{"formula": "MgZn3O4", "sg": "I-42m", "case": "+1% uniaxial strain along [100], other dimensions held", "xc": "evGW@r²SCAN", "theoretical lowest direct band-gap energy E_dir [eV]": 4.101, "observed": "MgZn3O4 (alloy, P63mc): band gap 3.83 eV (film, optical absorption)"}
{"formula": "Ba2AuSb", "sg": "R-3m", "xc": "DD-RSH-CAM", "theoretical lowest direct band-gap energy E_dir [eV]": 1.234}